First-principles data

We ran HSE06@PBE on a 2D form of GeBi$_{2}$S$_{2}$Te$_{2}$ (remark: doubtful: the step to a band edge, which was taken from another method's bands, may not hold here) and found that its E$_{vac}$ − E$_{VBM}$ is 5.31 eV.

When cubic indium germanate (at 4 GPa) is calculated with MACE-MPA-0+D3(BJ) (machine-learned potential), the mean atomic volume is 10.5 Å³ per atom. Experimentally, In2Ge2O7 (C2/m) at ambient pressure has a volume of 12.54 Å³/atom (diffraction).

We ran DFT-LDA on ZrGeO4 in I-4m2 (+3% biaxial strain in the (110) plane) and found that its computed minimum direct energy gap is 3.077 eV.

When ordered Si$_{0.5}$Ge$_{0.5}$ in P-6m2, #187 (-1% uniaxial strain along [11-20]) is calculated with DFT (PBEsol), the length of lattice vector a is 3.900 angstrom, the cell length c is 6.449 angstrom, the density is 3.962 g/cc, the average nearest-neighbour interatomic distance is 2.373 angstrom, the distance from silicon to the closest atom in its first coordination shell is 2.362 angstrom and the maximum first-shell bond length around silicon is 2.393 angstrom.

We ran DFT (PBEsol) on MgCd2ZnO4 in P3m1 and found that its reciprocal of the direction-averaged inverse hole effective mass is 0.276 m_0, its Hill-averaged shear modulus G$_{H}$ is 26.55 GPa, its modulus of elasticity (Hill average) is 73.82 GPa, its elastic modulus C$_{11}$ is 141.2 GPa and its elastic modulus C$_{12}$ is 87.63 GPa.

When NbN in P63mc is calculated with DFT (PBEsol), the density is 6.902 g/cc, the average nearest-neighbour interatomic distance is 1.970 angstrom, the length of lattice vector a is 3.155 angstrom, the cell length c is 5.969 angstrom and the closest interatomic contact involving niobium is 1.970 angstrom. Measurements on NbN (hexagonal) find a density of 8.43 g/cm³.

When ZrSiC2 in P63mc is calculated with vdW-DF-cx, the reciprocal of the direction-averaged inverse hole effective mass is 0.731 m_0.

We ran DFT (PBEsol) on intermetallic NaLaAg$_{2}$Zn$_{2}$ in Cm, #8 (+0.8% uniaxial strain along [010]) and found that its average DOS within approximately ±0.2 eV of the Fermi level is 0.603 states/eV per atom, its elastic strain energy is 0.199 meV per atom and its σ$_{uniaxial}$ (tensile > 0) is 0.540 GPa.